Cu$_{2}$FI (space group No. 26) by HSEsol -> calculated minimum vertical band gap 2.435 eV
Ru$_{2}$TaW (space group No. 47), at 20 GPa by PBEsol -> maximum distance from Ta to its first-shell neighbors 2.815 Å, volume strain ε$_{V}$ -5.813 %
ordered In$_{0.5}$Sc$_{0.5}$N (space group No. 156), +2% biaxial strain in the (0001) plane, other dimensions held by PBE -> electron effective mass m* 0.19 m_e
Mg3As2 (space group Pn-3m), +1.6% biaxial strain in the (001) plane by r2SCAN -> atomic volume 23.9 Å^3/atom [expt.: unstrained Mg3As2 (Pn-3m): volume = 22.70 Å³/atom (diffraction)]
rock-salt MgSe (space group Fm-3m) by PBE+SOC -> bulk modulus B 61 GPa [expt.: bulk modulus = 62.8 GPa (powder, energy-dispersive X-ray diffraction under pressure)]
TiMo3N4 (space group P2/m) by SCAN -> DOS within ~0.2 eV of E$_{F}$ 0.441 states/eV per atom
Ge$_{2}$O$_{6}$Sn (space group No. 21) by PBE (remark: doubtful: it includes the strain energy of another functional's geometry) -> formation energy -1.41 eV/atom
NbPdSe$_{6}$Ta, two-dimensional structure by PBEsol -> calculated band gap 0.00 eV
PtZrSSe3, sheet, +1.5% biaxial strain in its plane by PBEsol (remark: doubtful) -> ionization potential 5.54 eV
CNNbTa (space group No. 186), -0.8% biaxial strain in the (0001) plane by PET-OMat-S (machine-learned potential) -> atomic volume 11.3 Å^3/atom
Li$_{2}$O (space group No. 224) by PBE -> calculated band gap 2.77 eV [expt.: Li2O (Fm-3m): band gap = 8.0 eV (single crystal)]
ClIn (space group No. 63), +1.2% uniaxial strain along [010] by PBEsol -> wavenumber of the lowest-lying optical phonon at the Brillouin zone centre (negative if imaginary) 25.30 cm^-1